At the r²SCAN level, monoclinic RbKAuP in #11 shows a CBM effective mass of 0.33 m₀. According to SevenNet-0 (machine-learned potential), triclinic Ge3PO4F3 in #1 has a min. optical phonon freq. at Γ (imag. as negative) of 35.77 cm^-1. According to PBEsol+DMFT, CrIr in Pmma has a largest long-lived d-shell local moment in the paramagnetic state of 0.356 μB, a maximum instantaneous local moment of a d shell of 2.053 μB and a quasiparticle mass renormalization of 1.296. According to PBEsol, RbPtO6Cl in P312 has a compression modulus of 65 GPa. According to rev-vdW-DF2, hexagonal InLuZn in #189 has a calculated energy band gap of 0.00 eV. At the r²SCAN level, tetragonal NbPd2 in #139 shows a min. optical phonon freq. at Γ (imag. as negative) of 140.5 cm^-1. According to PBEsol, rhombohedral Hg2Zn4S5Se in #160 ((0001)-plane biaxial strain: -1%) has a V/N of 21.4 Å^3/atom. According to DD-r2SCANH, α-PbO2-type germanium dioxide in #60 (sheared by +3.6% between the [001] and [010] axes) has a calculated energy band gap of 5.28 eV. Measurements on unstrained GeO2 (rutile, P42/mnm) find a band gap of 4.68 eV (10 K, optical absorption). At the PBEsol level, rhombohedral RbMg4Sb3 in #166 shows a CBM effective mass of 0.29 m₀. At the r²SCAN level, monoclinic LaLuSi2O7 in #5 shows a V/N of 13.4 Å^3/atom. At the PBEsol level, zincblende beryllium selenide in #216 ((001)-plane biaxial strain: +0.5%) shows a direction-averaged optical dielectric constant of 6.114, a long-wavelength index of refraction (isotropic average) of 2.473 and a double refraction (n_e − n_o) of -0.008. In the lab, unstrained BeSe (F-43m) shows an electronic permittivity of 6.1. According to LDA, orthorhombic Ba3La in #65 (in the unit cell of Ba3Sr) has a calculated energy band gap of 0.00 eV. At the DD-r2SCANH+SOC level, cubic SrGeF6 (strontium hexafluorogermanate) in #225 shows a calculated lowest direct bandgap of 13.46 eV. According to SG4, rhombohedral ordered Mg0.2Cd0.8Te in #160 has a ΔH_f of -0.42 eV per atom. At the PBEsol level, monoclinic HgTl2PbBr4 in #12 shows a V/N of 32.4 Å^3/atom. According to PET-OMat-S (machine-learned potential), tetragonal Ti3Mn2Fe in #123 ((001)-plane biaxial strain: +1.5%) has a min. optical phonon freq. at Γ (imag. as negative) of 102.7 cm^-1.